Simulation summary

crystal  space group  case  experiment  theory  result
cobalt ruthenium phosphide CoRuP2  No. 31  (120)-oriented surface, ISPIN = 1  -  r2SCAN meta-GGA  surface energy 1.48 J/m²
copper zinc oxide Cu6ZnO8  No. 225  (110)-oriented surface  -  r2SCAN meta-GGA  surface energy 0.94 J/m²
Nd-Mo-Fe compound NdMo2Fe10  No. 71  -  -  r2SCAN meta-GGA  elastic shear modulus 70 GPa; modulus of elasticity 180 GPa
Fe3Al2Si3  P-1  -  shear modulus = 102 GPa (polycrystal, 98% dense, ultrasonic sound velocities), Young's modulus = 249 GPa (polycrystal, 98% dense, ultrasonic sound velocities)  r2SCAN meta-GGA  elastic shear modulus 132 GPa; modulus of elasticity 322 GPa
Mg3 N1 Sb1  No. 221  -  -  r2SCAN meta-GGA  cell volume per atom 16.4 Å^3/atom
I2 Sn2 Te1  No. 166  -  -  HSE06 hybrid DFT  theoretical bandgap energy 1.27 eV
ordered Ca2Ge0.5Si0.5(101) surface  No. 123  -  -  r2SCAN meta-GGA  ΔE_ads(NH2) at the r²SCAN level -0.04 eV
K3Au3Br8  C2/c  -  -  r2SCAN+rVV10  bulk modulus 19 GPa